Computed values

Q: What does DFT (r2SCAN) give for SrBe2F6 (space group #5)?
A: The formation energy is -3.72 eV atom⁻¹.

Task: estimate the r²SCAN+U result for LiCrMo2O8 (space group #3) (element: Li).
Answer: mean binding energy of lithium in the compound 4.73 eV atom⁻¹, average open-circuit voltage (OCV) for full lithium removal 4.73 V, volume change upon lithium uptake relative to the lithium-free structure -10.2 %, ΔE vs. competing phases (all Li extracted) 81 meV atom⁻¹ and average voltage for full Li extraction 4.73 V

Q: What does r²SCAN+rVV10 give for RbBr5 (space group #139)?
A: The crystal density is 3.43 g/cm³ and the atomization energy per atom is 2.01 eV atom⁻¹.

Q: What does DFT (r2SCAN) give for Ca2Tb3GeSi2 (space group #63) (remark: 4f levels left out)?
A: The calculated band gap is 0.00 eV.

Task: estimate the DFT (r2SCAN) result for PaAl3 (space group #139).
Answer: bulk modulus K 93 GPa

Q: What does r²SCAN+D4 give for N2SeS2O2 (space group #4)?
A: The formation energy is -0.04 eV atom⁻¹.

Q: What does r²SCAN+rVV10 give for Rb2SiS3 (space group #12)?
A: The crystal density is 2.81 g/cm³, the energy relative to the most stable decomposition products is -40 meV atom⁻¹ and the atomization energy per atom is 3.94 eV atom⁻¹.

Task: estimate the DFT (r2SCAN) result for Na5VO4F2 (space group #4).
Answer: calculated E_g^dir 4.35 eV

Task: estimate the DFT (r2SCAN) result for Mn3Al (space group #221).
Answer: maximum local magnetic moment 3.51 μB, saturation magnetisation μ_0M_s 0.00 T, unsigned degree of spin polarisation at E_F 0.0 % and FM stabilisation energy against the most favourable competing order -69.1 meV per magnetic atom

Task: estimate the r²SCAN+U result for Fe3VO6 (space group Pc).
Answer: formation energy -1.90 eV atom⁻¹

Task: estimate the DFT (PBEsol) result for NiPt3 (space group P4/mmm).
Answer: net magnetic moment μ 0.00 μB/atom

Task: estimate the DD-r²SCANH with spin-orbit coupling result for CaLaH5 (space group P4/mmm).
Answer: E_g^dir − E_g (DD-r2SCANH) 1.29 eV

Q: What does DFT (r2SCAN) give for CuAl2-type Zr2Rh?
A: The crystal density is 7.95 g/cm³, the energy relative to the most stable decomposition products is 7 meV atom⁻¹, the atomization energy per atom is 6.19 eV atom⁻¹ and the DOS(E_F) is 1.35 per eV per atom.

Q: What does r²SCAN+U give for KU2O6 (space group #139) (remark: the magnetic order is undecided)?
A: The net magnetic moment μ is 0.11 μB/atom.

Task: estimate the r²SCAN+rVV10 result for C12N2Br2F8 (space group #15).
Answer: cell volume per atom 13.5 Å³/atom
Experiment gives it a volume of 14.11 Å³/atom (100 K, diffraction).

Task: estimate the r²SCAN+U result for LiVO2F2 (space group #4).
Answer: Q_ox (first step, Li extraction) 105 mAh/g and first-step Li uptake capacity 63 mAh/g

Task: estimate the DFT (PBE) result for LaGdFeSi2 (space group C2/m).
Answer: maximum local magnetic moment 6.97 μB, saturation magnetisation μ_0M_s 0.00 T, unsigned degree of spin polarisation at E_F 0.0 % and FM stabilisation energy against the most favourable competing order -4.8 meV per magnetic atom

Q: What does DFT (r2SCAN) give for BaLaFe7 (space group #166)?
A: The crystal density is 7.17 g/cm³, the energy relative to the most stable decomposition products is 360 meV atom⁻¹, the atomization energy per atom is 3.93 eV atom⁻¹ and the DOS(E_F) is 0.77 per eV per atom.

Q: What does DFT (PBE) give for perovskite cerium scandate?
A: The maximum local magnetic moment is 0.87 μB, the saturation magnetisation μ_0M_s is 0.00 T and the FM stabilisation energy against the most favourable competing order is -2 meV per magnetic atom.

Task: estimate the DFT (r2SCAN) result for NaAgPO4 (space group #49).
Answer: formation energy -1.76 eV atom⁻¹

Q: What does DFT (r2SCAN) give for RbEu(CO3)2 (space group #148)?
A: The formation energy is -2.11 eV atom⁻¹.

Q: What does an independent-particle absorption spectrum (r²SCAN+rVV10, shifted to G0W0's gap) give for Rb2Ac2SeS3 (space group Pm) (gap: G0W0, wavelength: 589, thickness: 500)?
A: The Abbe coefficient is 23.1.

Q: What does DFT (r2SCAN) give for Co2NbGa (space group #225)?
A: The cell volume per atom is 13.0 Å³/atom.
As measured, it has a volume of 13.17 Å³/atom (diffraction).

Task: estimate the hybrid DFT (HSE06) result for Cu2ZnSnS4 (space group Pm).
Answer: calculated band gap 0.21 eV